Crystal; Space group; Case; Theory; Remark; Result; experiment
monoclinic Cr2Ti7Tl2O19; C2/m, No. 12; -; PBE+U; -; formation enthalpy -2.88 eV/atom; -
hexagonal SbNbBi2Br2; P-6m2, No. 187; in the SbNbBi2I2 lattice; MS2; -; electronic DOS in a window of about ±0.2 eV centered on the Fermi energy 0.705 states/eV per atom; -
SnSSe; -; nanosheet, +2% in-plane biaxial strain; DFT (PBEsol); doubtful; electron affinity (EA) 5.49 eV; -
α-magnesium; -; -; vdW-DF2; -; bulk modulus B 35 GPa; bulk modulus 35 GPa (hcp, 298 K)
trigonal AgAlTe2 (silver aluminum telluride); P-3m1, No. 164; -; PET-OMat-S (machine-learned potential); -; "Voigt–Reuss–Hill shear modulus 6.51 GPa; Hill Young's modulus EH 18.76 GPa; c11 77.13 GPa; c12 44.06 GPa; c13 41.64 GPa; c33 74.66 GPa"; -
trigonal Sn6CuAu5; P-3m1, No. 164; -; DFT (PBEsol); -; mean atomic volume 21.8 Å3/atom; -
rhombohedral BiKO2; R-3m, No. 166; -; DFT-LDA; -; formation enthalpy -1.62 eV/atom; -
rock-salt sodium iodide; -; +1% (111) biaxial strain; AM05; -; me* 0.28 m₀; -
HfSnS4; -; sheet; HSEsol; -; calculated Eg^dir 1.830 eV; -
hexagonal Ti2SiPb; P-6m2, No. 187; -1% (0001) biaxial strain; r2SCAN+rVV10; -; electronic DOS in a window of about ±0.2 eV centered on the Fermi energy 0.608 states/eV per atom; -
monoclinic ordered W0.25Mo0.75O3; Pm, No. 6; ε = +1.5% along [100], all other strain components zero; vdW-DF-cx; -; me* 1.10 m₀; -
rhombohedral PdCa4O6; R-3c, No. 167; -; MACE-MPA-0 (machine-learned potential); -; formation enthalpy -2.44 eV/atom; -
cubic STO; -; -; DFT (PBEsol); -; bulk modulus B 185 GPa; bulk modulus 177 GPa (cubic perovskite, resonant ultrasound spectroscopy)
trigonal Al3As2Sb; P3m1, No. 156; +0.5% (0001) biaxial strain; DFT (r2SCAN); -; mean atomic volume 25.2 Å3/atom; -
rhombohedral ordered GaP0.5As0.5; R3m, No. 160; -; HSE03; -; calculated Eg^dir 1.728 eV; GaP0.5As0.5 (alloy, F-43m): smallest direct gap 2.04 eV (polycrystal, 1e+17 carriers per cm³, 300 K, electroreflectance)
monoclinic ordered Ga0.25Al0.75P0.5As0.5; Pm, No. 6; uniaxially strained by +1.6% along [001]; DFT-LDA; doubtful; me* 0.16 m₀; -